Computed values

GaAlO3 (R3c) by GGA-PBE → lowest optical phonon at the zone centre (negative if imaginary) 179.7 cm⁻¹
ordered Mg0.25Cd0.75S (#38) by HSEsol → computed smallest direct gap 2.369 eV
Si5Ge7 (Cm), at 2 GPa by GFN1-xTB (tight binding) (remark: doubtful: the gap is so narrow that the bands may be crossed or inverted) → computed smallest direct gap 0.026 eV
Zr4PtZn (C2/m), +2% uniaxial strain along [100] by PET-OMat-S (machine-learned potential) → energy relative to the unstrained cell 1.323 meV/atom, uniaxial stress, positive in tension 1.003 GPa
TeMoN3F3 (#8) by GGA-PBEsol (remark: doubtful) → mean electron mass 1.55 m_e
SiC (Cm) by GFN1-xTB (tight binding) (remark: doubtful: it relaxed to a cell whose proportions differ from the given one's by over 8%) → density of states within about 0.2 eV of the Fermi level 0.328 states/eV per atom
PtCu2Al3 (Fmm2) by MS2 → density of states within about 0.2 eV of the Fermi level 0.347 states/eV per atom
zinc blende gallium arsenide (#216), applied [110]–[001] shear of +3% by PBE+D3 → lowest optical phonon at the zone centre (negative if imaginary) 259.0 cm⁻¹
YAlN2 (#166) by GGA-PBEsol → elastic constant C13 97.36 GPa, elastic constant C33 419.3 GPa, elastic constant C44 107.8 GPa, Poisson's ratio (Hill average) 0.282, longitudinal speed of sound in a polycrystal 7.930 km/s, transverse speed of sound in a polycrystal 4.367 km/s
LaGa2 (P6/mmm) by PET-OMat-S (machine-learned potential) → volume 24.2 Å³/atom; vs experiment: volume = 23.79 Å³/atom (diffraction)
SnSSe, two-dimensional (2D) nanosheet, uniaxial strain of +1.5% in the sheet plane, transverse to the shortest primitive vector, no Poisson relaxation by vdW-DF2 (remark: doubtful) → ionization energy 6.90 eV
Hf3SnO8 (#115), under 6 GPa pressure by r²SCAN → hole mass (harmonic mean over directions) 1.544 m_e
GaAlAs2 (P3m1) by PBE+D3(BJ) → lowest optical phonon at the zone centre (negative if imaginary) 59.44 cm⁻¹
ordered Si0.5Ge0.5 (#160), biaxially strained by +0.8% in the (0001) plane by PET-MAD-S 1.6 (machine-learned potential) → volume 21.7 Å³/atom
ordered CoGe0.25Si0.75 (#146), applied [11-20]–[0001] shear of +1.12% by GFN1-xTB (tight binding) → energy relative to the unstrained cell 0.360 meV/atom, shear stress 0.898 GPa
GaAl2PAs2 (#156), -1% strain applied along the [0001] axis by SevenNet-l3i5 (machine-learned potential) → volume 22.4 Å³/atom
PbNbCSn (#156), under 2 GPa pressure by PET-MAD-S 1.6 (machine-learned potential) → volume 20.6 Å³/atom
polar orthorhombic zirconia by GGA-PBE (remark: doubtful: it includes the strain energy of another functional's geometry) → energy of formation -3.40 eV/atom; vs experiment: ZrO2 (phase not stated): formation enthalpy = -3.782 eV/atom (298 K)
CdTiPAs (#160), biaxially strained by +1% in the (0001) plane by GGA-PBEsol (remark: without LO-TO splitting) → top optical phonon 426 cm-1
CuSbS2O8 (#6), -2.4% biaxial (001) strain at constant perpendicular cell length by GGA-PBEsol → mean distance to the nearest neighbour 1.577 Å, shortest distance from Cu to its first shell of neighbours 1.942 Å, longest distance from Cu to its first shell of neighbours 1.987 Å
Fe2CoMn (#160), cell parameters taken from Fe2CoPt by GGA-PBE → net moment 2.50 μB/atom
Cu6SeS5 (Cm), -1.6% biaxial strain in the (010) plane by GGA-PBEsol (remark: doubtful) → mean in-plane stress, positive in tension -2.254 GPa
MgZn6O7 (#44), biaxially strained by +3% in the (001) plane by PBE+D3(BJ) → mean electron mass 0.17 m_e
Ni2Al (#164), +4.5% strain applied along the [11-20] axis by r²SCAN+rVV10 → computed band gap 0.00 eV
ordered W0.75Mo0.25SSe (#8), biaxially strained by -0.8% in the (100) plane by PBE+D3(BJ) → hole mass (harmonic mean over directions) 0.825 m_e, energy relative to the unstrained cell 2.093 meV/atom, mean in-plane stress, positive in tension -2.143 GPa
TiWCN (#160) by SevenNet-l3i5 (machine-learned potential) (remark: without LO-TO splitting) → top optical phonon 656 cm-1
In5GaAsP2Sb3 (#6), applied [010]–[001] shear of +3.6% by MACE-MPA-0+D3(BJ) (machine-learned potential) → energy relative to the unstrained cell 2.150 meV/atom, shear stress 0.646 GPa
Pb3C2Ge (P3m1) by PET-MAD-S 1.6 (machine-learned potential) → shear modulus (Hill average) 27.14 GPa, Young's modulus (Hill average) 70.61 GPa, elastic constant C11 96.90 GPa, elastic constant C12 37.40 GPa, elastic constant C13 39.51 GPa, elastic constant C33 105.0 GPa
TiMo3Co8 (#115) by GGA-PBEsol → volume 11.6 Å³/atom
LaMn4Al8 (#139), biaxially strained by -0.75% in the (001) plane by MACE-MPA-0 (machine-learned potential) → energy relative to the unstrained cell 1.288 meV/atom, mean in-plane stress, positive in tension -1.769 GPa
ordered Hf0.5Zr0.5Mo2N3 (#12), cell parameters taken from HfZrTi4N6 by GGA-PBEsol → mean distance to the nearest neighbour 2.094 Å, mean distance from the Mo site to its 6 nearest neighbours 2.164 Å
Si3CSn2 (#156) by GGA-PBE → volume 22.0 Å³/atom